## Cd2ZnS2Se (I-4m2), +1% (001) biaxial strain, out-of-plane dimension fixed
PET-OMat-S (machine-learned potential) results
remark: without LO-TO splitting
highest optical phonon frequency at Γ: 272 cm-1

## KBiO2 (R-3m)
SevenNet-l3i5 (machine-learned potential) results
ΔHf: -1.31 eV/atom

## BaZnO2 (barium zinc oxide) (P3_121), -0.75% biaxial strain parallel to (0001)
PBE results
unit-cell edge length a: 5.925 Å
unit cell dimension c: 6.880 Å
volumetric mass density: 5.590 g/cc
mean distance to the closest neighbouring atom: 2.127 Å
shortest Zn nearest-neighbour distance: 1.944 Å
longest Zn–neighbour distance in the first coordination sphere: 2.062 Å
lab value: unstrained BaZnO2 (hexagonal, distorted low-quartz type, P3121): a = 5.927 Å

## Ag2Cu2Al (R3m), +3.6% uniaxial strain along [0001]
LDA results
remark: doubtful: the k-mesh, or the interpolation on it, may be too coarse
electronic density of states near the Fermi level (within about 0.2 eV): 0.298 states/eV per atom

## In3NPAs (P3m1)
PET-MAD-S 1.6 (machine-learned potential) results
elastic stiffness constant C44: 25.76 GPa
Hill-averaged Poisson ratio: 0.320
Vickers hardness (empirical model): 4.621 GPa
vL (polycrystal): 4.539 km/s
shear sound speed (polycrystalline): 2.335 km/s
elastic Debye temperature θD: 274.1 K

## Ag4Pd (Ccce), at the lattice parameters of Ag4In
PBE results
electronic density of states near the Fermi level (within about 0.2 eV): 0.310 states/eV per atom

## NbMo (Pm-3m)
PBE results
Hill-averaged Poisson ratio: 0.335
vL (polycrystal): 5.896 km/s
shear sound speed (polycrystalline): 2.937 km/s
elastic Debye temperature θD: 383.3 K
lab value: Nb0.5Mo0.5 (alloy, bcc, Im-3m): Debye temperature = 380 K (calorimetric)

## LiBS2 (lithium metathioborate) (I-42d)
PET-OMat-S+D3(BJ) (machine-learned potential) results
ΔHf: -0.94 eV/atom

## Pt2Ir2GeSi3 (Pm)
MACE-MPA-0 (machine-learned potential) results
bulk modulus K: 203 GPa

## Sr3AlAs3 (Cmce)
PBE results
hole effective mass mh* harmonically averaged over directions: 0.474 m₀

## La2CoSnO6 (P4/mmm), under an applied pressure of 6 GPa
vdW-DF-C09 results
remark: doubtful: the k-mesh, or the interpolation on it, may be too coarse
electronic density of states near the Fermi level (within about 0.2 eV): 0.169 states/eV per atom
degree of spin polarisation around EF: -20.56 %

## wurtzite aluminium antimonide, uniaxial [0001] strain of -2.25%, laterally clamped
GW (G₀W₀@PBE) results
calculated band gap Eg: 1.41 eV
lab value: unstrained AlSb (F-43m): band gap = 1.6 eV